First-principles data

Calculations on MgAg₂SiSe₄ (space group I4̄) with HSE yield a calculated least direct gap of 2.28 eV.

Calculations on Ga₂GeO₅ (space group P6̄) with HSE yield a calculated least direct gap of 4.13 eV.

Calculations on NaSrAlH2F4 (space group P321) with HSE yield a calculated least direct gap of 4.92 eV and a calculated band gap with spin-orbit coupling of 4.86 eV.

With r2SCAN+U+rVV10, we obtain for CrCl2 (space group C2/m) a calculated least direct gap of 1.66 eV.

In experiments on Mg0.5Zn0.5O (alloy, P63mc), the band gap is 4.5 eV (film). With r2SCAN+rVV10, we obtain for ordered Mg₀.₅Zn₀.₅O (space group R3̄m) a calculated least direct gap of 3.74 eV.

Calculations on SrGeTeO₆ (space group P312) with HSE yield a calculated least direct gap of 5.36 eV and a calculated band gap with spin-orbit coupling of 5.18 eV.

Calculations on LuLi₃N₂ (space group Ia3̄) with HSE yield a calculated least direct gap of 3.47 eV and a calculated band gap with spin-orbit coupling of 3.09 eV.

Calculations on CaInI3 (space group Pnma) with HSE yield a calculated least direct gap of 3.64 eV, a calculated band gap with spin-orbit coupling of 3.53 eV, a density of 4.29 g/cm³ and an energy above competing phases of 28 meV/atom.

Calculations on TaBa₃NaO₆ (space group R3̄c) with HSE yield a calculated least direct gap of 4.93 eV.

Calculations on LiTaB₂O₆ (space group R3̄) with HSE yield a calculated least direct gap of 5.77 eV and a calculated band gap with spin-orbit coupling of 5.69 eV.

Experimentally, Sr3SiO (Pnma) has a band gap of 0.84 eV (powder, diffuse reflectance). Calculations on cubic inverse perovskite Sr₃SiO with HSE yield a calculated least direct gap of 0.25 eV.

With HSE, we obtain for Y₃Si₆N₁₁ (space group P4bm) a calculated least direct gap of 4.38 eV, a calculated band gap with spin-orbit coupling of 4.34 eV, a density of 4.13 g/cm³ and an energy above competing phases of -47 meV/atom.

Calculations on ordered CuSiAsSe₀.₅S₀.₅ (space group Pm) with r²SCAN yield a calculated least direct gap of 0.51 eV and a calculated band gap with spin-orbit coupling of 0.48 eV.

With HSE, we obtain for BaTh4(AsO4)6 (space group C2) a calculated least direct gap of 6.15 eV.

Experimentally, Y4Ba3O9 (R3) has a band gap of 5.59 eV (powder, diffuse reflectance). With HSE, we obtain for Y₄Ba₃O₉ (space group R32) a calculated least direct gap of 4.79 eV.

In experiments on BiSeI (Pnma), the smallest direct gap is 1.39 eV (film, room-temperature photoluminescence peak). Calculations on BiSeI (space group P-3m1) with rev-vdW-DF2 yield a calculated least direct gap of 0.88 eV.

With HSE, we obtain for In₂Sr₉As₆Te₃ (space group C2/m) a calculated least direct gap of 1.54 eV and a calculated band gap with spin-orbit coupling of 1.45 eV.

Calculations on InNa₅Te₃ (space group Pnma) with HSE yield a calculated least direct gap of 2.38 eV and a calculated band gap with spin-orbit coupling of 2.18 eV.

Calculations on Na2LiAl2(PO4)3 (space group I41/acd) with HSE yield a calculated least direct gap of 7.75 eV.

When WO3 (P21/c) is measured, the smallest direct gap is 3.5 eV (direct optical gap, photoelectrochemical). With HSE, we obtain for WO3 (space group P-421m) a calculated least direct gap of 3.37 eV.

Experiment gives Zr2La2O7 (Fd-3m) a density of 6 g/cm³ (pyrochlore, theoretical density from XRD lattice parameter, X-ray diffraction). Calculations on pyrochlore Zr₂La₂O₇ with HSE yield a calculated least direct gap of 5.65 eV, a density of 6.06 g/cm³ and an energy above competing phases of -54 meV/atom.

As measured, CdCl2 (R-3m) has a band gap of 6.4 eV (single crystal, near-normal-incidence reflectance). With HSE, we obtain for CdCl₂ (space group R3̄m) a calculated least direct gap of 5.13 eV.

Calculations on MgPTe₃ (space group R3̄) with r2SCAN+rVV10 yield a calculated least direct gap of 1.38 eV and a calculated band gap with spin-orbit coupling of 1.32 eV.

Calculations on Mg2ZnTe3 (space group Imm2) with HSE yield a calculated least direct gap of 2.86 eV.

Measurements on GeO2 (P42/mnm) find a band gap of 4.68 eV (rutile, 10 K, optical absorption). With r²SCAN, we obtain for rutile GeO₂ (space group P4₂/mnm) a calculated least direct gap of 2.51 eV.

With HSE, we obtain for BeHg₃Se₄ (space group I4̄2m) a calculated least direct gap of 0.80 eV and a calculated band gap with spin-orbit coupling of 0.68 eV.

Calculations on MoV₂TiO₁₀ (space group P2₁) with HSE yield a calculated least direct gap of 3.19 eV.

Calculations on ordered Ba₀.₅Sr₀.₅SiN₂ (space group Pbca) with HSE yield a calculated least direct gap of 4.15 eV.

With HSE, we obtain for Al₄Mg₅Na₂P₈ (space group P1) a calculated least direct gap of 2.48 eV.

Calculations on AgAl5Te2Se6 (space group P2) with HSE yield a calculated least direct gap of 2.16 eV and a calculated band gap with spin-orbit coupling of 2.07 eV.

With HSE, we obtain for TcCaSiO₅ (space group C2/c) a calculated least direct gap of 3.07 eV.

With HSE, we obtain for La3CuAl2O9 (space group P-3c1) a calculated least direct gap of 2.42 eV.